First-principles data

In the lab, InTe (I4/mcm) shows a band gap of 0.22 eV (polycrystal, optical absorption). Calculations on InTe (I4/mcm) with HSEsol yield a calculated bandgap energy of 0.0 eV.